{"formula": "B1 AgCl", "xc": "r2SCAN+D3(BJ)-ATM", "calculated largest eigenvalue gap in the neighborhood of the Fermi level [eV]": 1.476, "calculated gap between the highest occupied and lowest unoccupied levels [eV]": 1.476, "experiment": "band gap = 3.29 eV (indirect)"}
{"formula": "β-Y2Si2O7", "xc": "PBEsol0", "calculated largest eigenvalue gap in the neighborhood of the Fermi level [eV]": 7.134, "calculated gap between the highest occupied and lowest unoccupied levels [eV]": 7.134}
{"formula": "ordered Mg0.75Zn0.25O", "sg": "R-3m", "case": "neutral Mg_Zn defect, 32-atom cell", "xc": "HSE06+D3(BJ)", "calculated largest eigenvalue gap in the neighborhood of the Fermi level [eV]": 5.074, "calculated gap between the highest occupied and lowest unoccupied levels [eV]": 5.074}
{"formula": "Ag1 Cu3 O2", "sg": "R-3m", "xc": "HSE06", "calculated largest eigenvalue gap in the neighborhood of the Fermi level [eV]": 1.915, "calculated gap between the highest occupied and lowest unoccupied levels [eV]": 1.915}
{"formula": "GeSi2N4", "sg": "Pm", "case": "neutral N vacancy (site 2 of 8), 28-atom cell", "xc": "PBE0", "remark": "doubtful: the moment doesn't fit the electron count, so bands are partly filled on this k-mesh", "calculated largest eigenvalue gap in the neighborhood of the Fermi level [eV]": 1.549, "calculated gap between the highest occupied and lowest unoccupied levels [eV]": 0.000, "total spin moment ms of the cell [μB]": 0.750, "largest local magnetic moment (spin contribution) [μB]": 0.155}
{"formula": "Al4 As1 P1 Sb2", "sg": "Pm", "case": "Si_Sb defect (site 2 of 2), 1 in 8", "xc": "LAK", "remark": "doubtful", "calculated largest eigenvalue gap in the neighborhood of the Fermi level [eV]": 0.955}
{"formula": "RbAlSiO4", "sg": "P63", "case": "neutral Rb vacancy, 42-atom cell", "xc": "PBEsol", "calculated largest eigenvalue gap in the neighborhood of the Fermi level [eV]": 4.549, "calculated gap between the highest occupied and lowest unoccupied levels [eV]": 0.000}
{"formula": "HfSnSi2O8", "sg": "I-4m2", "case": "Sb substituting for Sn, 1 in 4", "xc": "PBE", "calculated largest eigenvalue gap in the neighborhood of the Fermi level [eV]": 1.232, "calculated gap between the highest occupied and lowest unoccupied levels [eV]": 0.000}
{"formula": "wurtzite AlN", "sg": "P63mc", "xc": "HSE06@PBE", "calculated largest eigenvalue gap in the neighborhood of the Fermi level [eV]": 5.726, "calculated gap between the highest occupied and lowest unoccupied levels [eV]": 5.726, "experiment": "band gap = 6.2 eV (adamantine, 300 K)"}
{"formula": "Cd2HgS3", "sg": "P3m1", "case": "Zn substituting for Hg (site 2 of 2), 1 in 6", "xc": "HSE06@PBE", "calculated largest eigenvalue gap in the neighborhood of the Fermi level [eV]": 1.479, "calculated gap between the highest occupied and lowest unoccupied levels [eV]": 1.479}
{"formula": "C1 Ge1", "case": "two-dimensional (2D) nanosheet", "xc": "HSE06+D3(BJ)", "calculated largest eigenvalue gap in the neighborhood of the Fermi level [eV]": 2.787, "calculated gap between the highest occupied and lowest unoccupied levels [eV]": 2.787}
{"formula": "Hf1 O8 Si1 Zr2", "sg": "Cmm2", "case": "neutral Va_O defect (site 2 of 4), 24-atom cell", "xc": "r2SCAN", "calculated largest eigenvalue gap in the neighborhood of the Fermi level [eV]": 1.513, "calculated gap between the highest occupied and lowest unoccupied levels [eV]": 0.453}
{"formula": "O3 Pb2 Zn1", "sg": "P4mm", "xc": "rev-vdW-DF2", "calculated largest eigenvalue gap in the neighborhood of the Fermi level [eV]": 1.498, "calculated gap between the highest occupied and lowest unoccupied levels [eV]": 1.498}
{"formula": "2H-MoS2", "case": "under +1% of biaxial strain in the (0001) plane", "xc": "vdW-DF2", "calculated largest eigenvalue gap in the neighborhood of the Fermi level [eV]": 0.766, "calculated gap between the highest occupied and lowest unoccupied levels [eV]": 0.766}
{"formula": "Rh2O3(II)-type In2O3", "xc": "r2SCAN0", "calculated largest eigenvalue gap in the neighborhood of the Fermi level [eV]": 3.594, "calculated gap between the highest occupied and lowest unoccupied levels [eV]": 3.594, "experiment": "In2O3 (Ia-3): band gap = 2.6 eV (298 K, indirect)"}
{"formula": "Al4 As1 P2 Sb1", "sg": "Pm", "case": "Si_P defect (site 2 of 2), 12.5% Si", "xc": "HSE06", "calculated largest eigenvalue gap in the neighborhood of the Fermi level [eV]": 0.813, "calculated gap between the highest occupied and lowest unoccupied levels [eV]": 0.000, "total spin moment ms of the cell [μB]": 1, "largest local magnetic moment (spin contribution) [μB]": 0.153}
{"formula": "wurtzite CdSe", "sg": "P63mc", "xc": "rSCAN", "calculated largest eigenvalue gap in the neighborhood of the Fermi level [eV]": 1.050, "calculated gap between the highest occupied and lowest unoccupied levels [eV]": 1.050, "experiment": "band gap = 1.7 eV (hexagonal)"}
{"formula": "CaFCl", "sg": "P4/nmm", "case": "under +0.75% of biaxial strain in the (001) plane", "xc": "r2SCAN+D3(BJ)", "calculated largest eigenvalue gap in the neighborhood of the Fermi level [eV]": 6.225, "calculated gap between the highest occupied and lowest unoccupied levels [eV]": 6.225}
{"formula": "ordered Ga0.8Al0.2As", "sg": "I-4", "case": "neutral Al_As defect (next to 1 Al and 3 Ga), 30-atom cell", "xc": "PBE", "calculated largest eigenvalue gap in the neighborhood of the Fermi level [eV]": 0.250, "calculated gap between the highest occupied and lowest unoccupied levels [eV]": 0.000, "experiment": "Ga0.8Al0.2As (alloy, F-43m): band gap = 1.76 eV (film, low temperature, -400 mV bias, photocurrent onset)"}
{"formula": "Mg4AsBr3Cl2", "sg": "P-62m", "case": "Cu substituting for Mg (next to 2 As and 3 Br), 12.5% Cu", "xc": "HSE06", "remark": "doubtful", "calculated largest eigenvalue gap in the neighborhood of the Fermi level [eV]": 1.245, "total spin moment ms of the cell [μB]": 1}
{"formula": "Hf1 O8 Ti2 Zr1", "sg": "Imm2", "case": "Pd_Ti defect (site 2 of 2), 1 in 6", "xc": "PBE", "calculated largest eigenvalue gap in the neighborhood of the Fermi level [eV]": 0.819, "calculated gap between the highest occupied and lowest unoccupied levels [eV]": 0.819}
{"formula": "Ba1 Ge1 O6 Sr1 Zr1", "sg": "F-43m", "xc": "TPSS", "calculated largest eigenvalue gap in the neighborhood of the Fermi level [eV]": 4.290, "calculated gap between the highest occupied and lowest unoccupied levels [eV]": 4.290}
{"formula": "CdI2-type MgBr2", "sg": "P-3m1", "case": "S_Br defect, under -0.5% of biaxial strain in the (0001) plane, 1 in 18", "xc": "BLYP+D3(BJ)", "calculated largest eigenvalue gap in the neighborhood of the Fermi level [eV]": 4.044, "calculated gap between the highest occupied and lowest unoccupied levels [eV]": 0.572, "experiment": "undoped MgBr2 (P-3m1): band gap = 8.2 eV"}
{"formula": "Bi1 K1 S2", "sg": "R-3m", "case": "neutral Bi_K defect, 28-atom cell", "xc": "HSEsol", "calculated largest eigenvalue gap in the neighborhood of the Fermi level [eV]": 1.674, "calculated gap between the highest occupied and lowest unoccupied levels [eV]": 0.000, "total spin moment ms of the cell [μB]": 0.000, "largest local magnetic moment (spin contribution) [μB]": 0.000, "experiment": "undoped Bi1 K1 S2 (R-3m): band gap = 1.55 eV (powder, diffuse reflectance)"}